Computed values

Sn$_{2}$Sc$_{6}$SiTe$_{3}$ (space group C2/m, #12) by AM05 => density of states N(E) averaged over approximately E$_{F}$ ± 0.4 eV 0.342 states/eV per atom
AgAlSe$_{2}$ (silver aluminum diselenide) (space group P4$_{2}$/m, #84) by DFT-PBEsol => lowest q = 0 optical phonon frequency ν$_{opt}$ (minus sign if imaginary) 28.30 cm⁻¹
MgPbF6 (space group R-3) by DFT-r2SCAN => average volume per atom 13.7 Å^3/atom; vs measured: volume = 13.88 Å³/atom (diffraction)
CoSn$_{2}$ (cobalt distannide) (space group I4/mcm, #140), uniaxial strain ε = +1.5% along [110] by DFT-PBEsol => lowest q = 0 optical phonon frequency ν$_{opt}$ (minus sign if imaginary) 103.3 cm⁻¹